Computed values

Si: the Si(001) surface with 4 O added, structure 8f2df3 | Our DFT code (PBEsol) | energy difference ΔE with respect to the starting configuration: -2.59 eV
orthorhombic nickel monogermanide | DFT-r2SCAN | volume per atom: 13.3 A^3/atom; vs lab value: volume = 13.40 Å³/atom (diffraction)
MoS2:P (15% WS2, [P] = 10^17.95 cm⁻³, growth temperature 650 °C, anion share 0.67) | VASP (PBEsol with hybrid band edges) | log₁₀(p/cm⁻³): 16.43 | log10 dopant solubility [cm^-3]: 16.95 | dopant supersaturation: 0.315 eV
Ni4MnAs2 in P-42_1m, No. 113 | DFT-r2SCAN | E_form: -0.24 eV per atom
AlMo5Si9H in C2, No. 5, NSP calculation | DFT-r2SCAN | volume per atom: 12.8 A^3/atom
Sn4Sc8O11F10 in P1, No. 1 | r2SCAN+rVV10 | crystallographic density Dx: 4.81 g/cc | signed distance to the hull of all other phases (positive above): 57 meV/atom | atomization energy per atom: 6.11 eV per atom
GaAs, doped with 10^18.45 cm⁻³ Be, grown at 830 °C with anion share 0.33 | HSE (33% exact exchange) defect energies in mass action (remark: an upper limit) | common logarithm of the compensating charge per cubic centimetre: 12
ThTeF2 in P4/nmm, No. 129, (101) facet | HSE06, with the vacuum from r2SCAN+rVV10 | HSE06-calculated ionization energy (IE): 6.42 eV | electron affinity (EA) from the HSE06 hybrid functional: 3.82 eV